crystal  symmetry  system  theory  remark  result  experiment
BaSrCaRuO$_6$  #216  -  PBEsol  not the ground state  density of states within about 0.2 eV of the Fermi level 0.482 states/eV per atom; spin polarisation near the Fermi level 74.20 %; largest spin moment on one atom 1.166 μB  -
CoCuAl  #107  uniaxial strain ε = -1.5% along [100]  WC  -  density of states within about 0.2 eV of the Fermi level 0.500 states/eV per atom; mean Fermi velocity 3.791 10⁵ m/s  -
Sb$_3$SeS  #63  -  BEEF-vdW  doubtful  density of states within about 0.2 eV of the Fermi level 0.395 states/eV per atom  -
B8 aluminum arsenide  -  uniaxial strain ε = +1% along [0001]  HSEsol+SOC  -  volume 17.7 Å³/atom  unstrained AlAs (F-43m): volume = 22.67 Å³/atom (diffraction)
Fe3Ni2  P4/mmm  +0.8% uniaxial strain along [100]  EAM (force field)  -  energy relative to the unstrained cell 0.245 meV/atom; uniaxial stress, positive in tension 0.950 GPa  -
Ag8Pb  I4/mmm  -  r2SCAN  -  volume 18.5 Å³/atom  -
montroydite (mercury(II) oxide)  -  uniaxial strain ε = -1.5% along [100]  HSE06@PBE  -  calculated smallest direct gap 2.691 eV  -
Ta$_2$Zn$_2$C  #166  -  PBEsol  -  lowest optical phonon at the zone centre (negative if imaginary) 74.40 cm⁻¹  -
AgInGeS4  I-4  -  HSE06  -  lattice constant a 5.937 Å; lattice constant c 9.968 Å; density 4.004 g/cm³; mean distance to the nearest neighbour 2.304 Å  -
V10Fe  C2/m  -  PBEsol  -  bulk modulus 208 GPa  -
TiFe$_3$In$_2$  #123  -  PBEsol+DMFT  -  largest lasting moment of a d shell in the paramagnet 1.815 μB; largest instantaneous moment of a d shell 2.294 μB; mass enhancement of the quasiparticles 2.728  -
Ca$_3$Ag$_2$Al  #123  -  r2SCAN  -  volume 25.3 Å³/atom  -
ZrRhP  Pnma  -  r2SCAN+SOC  -  calculated band gap 0.00 eV  -
C$_{26}$H$_{18}$Se$_2$  #2  at p = 2 GPa  rVV10  doubtful: two programs disagree under rVV10  mean electron effective mass 4.89 m_e  -
K2Cd2STeSe  Cm, No. 8  +0.75% biaxial strain parallel to (001)  PBEsol  -  mean electron effective mass 0.19 m_e  -
Pb3S2Te  C2/m  Immm order  PET-OMat-S (machine-learned potential)  -  volume 29.9 Å³/atom  -